Simulation summary

crystal & space group & experiment & functional & remark & formation energy per atom [eV/atom] \\
\hline
AlScIn$_2$As$_4$ & R3m & - & r2SCAN+D3(BJ)-ATM & doubtful: it includes the strain energy of another functional's geometry & -0.58 \\
Al$_5$PAs$_3$Sb & R3m & - & DFT-PBEsol & - & -0.37 \\
RbCsH$_2$Cl$_4$ & I422 & - & DFT (r2SCAN) & - & -1.46 \\
Pd$_3$Ta & Pmmn & Pd3Ta (I4/mmm): formation enthalpy -144.4 kJ/mol, or -0.3742 eV/atom (direct synthesis calorimetry at 1473 K) & rMS-RPBEl & doubtful: it includes the strain energy of another functional's geometry & -0.51 \\
MgBaS$_2$ & Cmcm & - & DFT (LDA) & - & -1.97 \\
ScHfP2 & P4/mmm & - & SevenNet-0 (machine-learned potential) & - & -1.43 \\
Ca$_2$SeH$_2$ & P$\bar{3}$m1 & - & DFT (r2SCAN) & - & -1.28 \\
Sn$_2$CdBeAs$_4$ & I$\bar{4}$ & - & DFT-PBEsol & - & -0.11 \\
InNaK$_2$I$_4$ & P2/m & - & PET-OMAD-S (machine-learned potential) & - & -1.25 \\
CsFr$_3$Br$_4$Cl$_4$ & Amm2 & - & DFT (r2SCAN) & - & -1.57 \\
Ga$_2$RhZn$_3$ & Immm & - & DFT-PBEsol & - & -0.18 \\
Cu$_2$TlKBr$_2$Cl$_2$ & C2 & - & DFT (r2SCAN) & - & -1.06 \\
TiAs$_2$O$_6$H$_2$ & P$\bar{3}$ & - & SCAN+rVV10 & - & -1.61 \\
PtRh$_2$Hf & P4/mmm & - & DFT (r2SCAN) & - & -0.96 \\
InSe & I4/mmm & InSe (R3m): formation enthalpy -118 kJ/mol (at 298 K) & r2SCAN+D3(BJ) & - & -0.62 \\
In5N4Sb & R3m & - & DFT (r2SCAN) & - & 0.02 \\
PdLaTe & P$\bar{6}$m2 & - & DFT-PBEsol & - & -1.18 \\
NbHf$_3$N$_4$ & P$\bar{6}$m2 & - & r2SCAN+SOC & - & -1.69 \\
Cu$_2$MgGeSe$_3$Te & Cm & - & DFT-PBEsol & - & -0.40 \\
Cs2AgAuTe2 & P-6m2 & - & N12 & - & -0.58 \\
ZrSiNbN$_3$ & P3m1 & - & DFT-PBEsol & - & -1.05 \\
Cu$_4$CoCdO$_6$ & Pmm2 & - & DFT (r2SCAN) & not the ground state; doubtful & -0.83 \\
Zr$_4$Si$_4$Se$_3$S & I4mm & - & DFT-PBEsol & - & -1.21 \\
TiPSe & Immm & - & hybrid DFT (HSE06) & - & -1.07 \\
NiSiP2 & P-4m2 & - & DFT-PBEsol & - & -0.31 \\
Sr4Te2BrCl3 & Cm & - & DFT (LDA) & doubtful: it includes the strain energy of another functional's geometry & -2.28 \\
ZnAgRbO$_2$ & I4mm & - & DFT (r2SCAN) & - & -0.85 \\
Po$_3$TeSe$_8$ & P2/m & - & PBEsol+D3(BJ)+SOC & doubtful: it includes the strain energy of another functional's geometry & 0.00 \\
V$_2$Nb$_2$TaN$_5$ & P3m1 & - & hybrid DFT (HSE06) & doubtful: it includes the strain energy of another functional's geometry & -1.23 \\
Cd$_2$CaNa$_2$Te$_4$ & C2/m & - & hybrid DFT (HSE06) & doubtful: it includes the strain energy of another functional's geometry & -0.97 \\
YFI2 & P63/mmc & - & DFT (LDA) & - & -2.69 \\
Zn$_3$LiPt$_2$Zr$_3$ & P$\bar{6}$2m & - & DFT-PBEsol & - & -0.61 \\